Relaxed structures from a DFT study of Sb on Cu's site in Cu2O (Pn-3m)

They can include metastable forms and reference structures, such as a clean host or a free molecule. Learned potentials proposed many of the starting structures, and made any amorphous part.

A periodic cell (Cu35O18Sb, atomic moments summing to 1.7 μB), relaxed in r2SCAN:
54
Lattice="0 -4.2466 -8.4931 -8.4931 0 4.2466 -4.2466 8.4931 0" pbc="T T T"
O -3.163 1.054 -7.476
Cu -2.142 -0.017 -6.387
Cu -4.223 2.155 -6.424
Cu -4.335 -2.103 -6.294
Cu -6.367 4.261 -6.301
O -5.47 -1.114 -5.259
O -1.069 -1.068 -5.34
O -9.446 3.147 -5.348
O -5.354 3.086 -5.277
Cu -8.582 -0.079 -4.336
Cu -4.335 -0.032 -4.269
Cu -6.4 1.979 -4.253
Cu -2.127 2.048 -4.303
Cu -10.534 2.067 -4.304
Cu -8.436 4.224 -4.252
Cu -2.123 -2.097 -4.247
Cu -4.309 4.2 -4.237
Sb -12.369 4.41 -4.05
Cu -6.27 -1.938 -3.809
O -7.445 0.87 -3.222
O -3.217 1.022 -3.241
O -7.409 5.31 -3.179
Cu -8.981 -2.288 -2.473
O -7.052 -2.478 -2.23
Cu -2.14 -0.02 -2.166
Cu -8.461 1.982 -2.179
Cu -4.251 2.098 -2.162
Cu -4.308 6.432 -2.186
Cu -4.121 -2.059 -2.07
Cu -6.237 0.057 -2.067
Cu -6.346 4.244 -2.122
Cu -10.45 4.44 -1.87
O -9.512 3.043 -1.127
O -5.296 3.16 -1.072
O -5.121 -0.952 -0.972
O -5.289 7.505 -1.037
Cu -8.458 4.133 -0.072
Cu -6.36 6.335 -0.088
Cu -8.472 -0.033 -0.038
Cu -6.367 2.09 -0.019
Cu -2.196 2.199 -0.041
Cu -4.237 4.25 -0.039
Cu -10.553 6.48 -0.004
Cu -4.128 0.099 0.11
O -11.755 5.41 0.94
O -7.419 1.024 1.046
O -7.416 5.251 0.957
O -3.154 1.187 1.187
Cu -8.56 2.1 2.021
Cu -10.706 4.332 1.997
Cu -8.435 6.34 2.038
Cu -6.331 -0.041 2.108
Cu -6.454 4.19 2.102
O -9.675 3.202 3.011
